Calculated properties

- hexagonal MoAl2 (P6_422): r2SCAN+SOC volume 15 Å³/atom
- tetragonal Ba2Cu2AsSbF2 (P4mm), (001) biaxial strain, ε = +1.2%: r2SCAN meta-GGA volume 22 Å³/atom
- triclinic Zr6RuC (P-1): MACE-MPA-0 (machine-learned potential) volume 19 Å³/atom
- hexagonal Hf4AlC2Se (P-6m2): r2SCAN meta-GGA volume 16 Å³/atom
- rhombohedral NaSbSe2 (R-3m): PET-OMat-S (machine-learned potential) volume 26 Å³/atom
- rhombohedral Li3In2 (R-3m), (0001) biaxial strain, ε = -0.5%: PET-OMat-S (machine-learned potential) volume 19 Å³/atom; vs expt.: unstrained Li3In2 (R-3m): volume 19.18 Å³/atom (diffraction)
- tetragonal Pd8CuAg (P4/m): r2SCAN meta-GGA volume 15 Å³/atom
- cubic CuIn4 (Im-3m): DFT (PBEsol) volume 24 Å³/atom
- ScGe3O6H3 (R3m), at 3 GPa: DFT (PBEsol) volume 12 Å³/atom
- monoclinic ordered GeSe0.25Te0.75 (Pm), P = 2 GPa: HSE06 hybrid DFT volume 25 Å³/atom
- cubic Heusler Mn3Ga: MACE-MPA-0 (machine-learned potential) volume 12 Å³/atom
- gamma-GaSe (R3m), at 1.5 GPa: rev-vdW-DF2 volume 24 Å³/atom; vs expt.: GaSe (P63/mmc) at ambient pressure: volume 24.24 Å³/atom (diffraction)
- orthorhombic Ca2Pt2Li (Immm): PET-OMat-S (machine-learned potential) volume 21 Å³/atom
- monoclinic C2H8FN4O4P (Cc), -0.5% [001] uniaxial strain: r2SCAN+D3(BJ) volume 9 Å³/atom; vs expt.: unstrained C2H8FN4O4P (Cc): volume 9.40 Å³/atom (120 K, diffraction)
- monoclinic C6H8N2O2 (P2_1/c): r2SCAN+rVV10 volume 8 Å³/atom; vs expt.: volume 9.13 Å³/atom (100 K, diffraction)
- tetragonal Cr2RhCu (P4/mmm): HSE12 volume 14 Å³/atom